First-principles data

Q: What does vdW-DF-cx give for SrZnGeS₄ [I-4, no. 82]?
A: The volume is 23.4 Å³ per atom.

Q: What does r2SCAN+D3(BJ)-ATM give for Ca₂LaTaO₆ [C2/m, no. 12]?
A: The volume is 14.2 Å³ per atom.

Q: What does r2SCAN+rVV10 give for YZrB₄ [P6/mmm, no. 191] (superlattice period 1 + 1)?
A: The volume is 11.1 Å³ per atom.

Q: What does AM05 give for ZnSc₂SnN₄ [I-4, no. 82]?
A: The volume is 13.9 Å³ per atom.

Task: estimate the DFT (PBEsol) result for ordered Mg₀.₇₅Cd₀.₂₅B₂ [P6/mmm, no. 191].
Answer: volume 9.8 Å³ per atom

Q: What does DFT-LDA give for 1T-niobium(IV) selenide [P-3m1, no. 164] (-0.75% [1-100] uniaxial strain)?
A: The volume is 20.1 Å³ per atom.
Experimentally, unstrained NbSe2 (P-6m2) has a volume of 21.56 Å³/atom (diffraction).

Q: What does HSE06 hybrid DFT give for Ba₂IrZnO₆ [Fm-3m, no. 225] (biaxial ε∥ = -2%, (001) plane) (remark: not the ground state)?
A: The volume is 13.0 Å³ per atom.

Q: What does rigid-ion Morse (force field) give for ordered Si₀.₅Ge₀.₅O₂ [I4₁md, no. 109]?
A: The volume is 8.9 Å³ per atom.

Q: What does r2SCAN meta-GGA give for Be₅Pt [F-43m, no. 216]?
A: The volume is 8.8 Å³ per atom.

Q: What does r2SCAN+rVV10 give for Y₂ZrNiCu₂Al₃ [Amm2, no. 38]?
A: The volume is 17.8 Å³ per atom.

Task: estimate the r2SCAN+D3(BJ) result for HfZrSe2Te2 [C2/m] (-1.6% biaxial strain in the (100) plane).
Answer: volume 27.9 Å³ per atom

Q: What does GAM give for Ag2ZnPbTe4 [I-4]?
A: The volume is 36.7 Å³ per atom.

Task: estimate the r2SCAN meta-GGA result for Ge₈SiC [Imm2, no. 44] (biaxial ε∥ = -3.6%, (001) plane).
Answer: volume 19.2 Å³ per atom

Task: estimate the DFT (PBEsol) result for V2O5 [C2/m].
Answer: volume 14.1 Å³ per atom
When V2O5 (C2/m) is measured, the volume is 12.42 Å³/atom (diffraction).

Task: estimate the PET-OMAD-S+D3(BJ) (machine-learned potential) result for Mg2SSe [R-3m] (+1% biaxial strain in the (0001) plane).
Answer: volume 18.3 Å³ per atom

Task: estimate the MACE-MPA-0 (machine-learned potential) result for MnNi₅ [Cmmm, no. 65].
Answer: volume 11.3 Å³ per atom

Q: What does DFT-LDA give for ZnIn₂SnN₄ [I-4, no. 82]?
A: The volume is 14.1 Å³ per atom.

Q: What does r2SCAN meta-GGA give for Cs₂NaInI₄ [P2/m, no. 10]?
A: The volume is 47.9 Å³ per atom.

Q: What does rVV10 give for Ta₃S₂ [I4/mmm, no. 139]?
A: The volume is 18.1 Å³ per atom.
In experiments on Ta3S2 (Aem2), the volume is 18.05 Å³/atom (diffraction).

Q: What does SCAN+rVV10 give for GaAlPAs [R3m, no. 160]?
A: The volume is 21.4 Å³ per atom.

Q: What does r2SCAN0 give for Cd2Zn3O5 [Cm]?
A: The volume is 13.2 Å³ per atom.

Task: estimate the sX-LDA result for MoBr₆ [R-3, no. 148] (at 2 GPa).
Answer: volume 25.0 Å³ per atom

Q: What does r2SCAN meta-GGA give for CsEuS₂ [P6₃/mmc, no. 194]?
A: The volume is 30.9 Å³ per atom.

Task: estimate the DFT (PBEsol) result for La₂InSi [Amm2, no. 38].
Answer: volume 28.2 Å³ per atom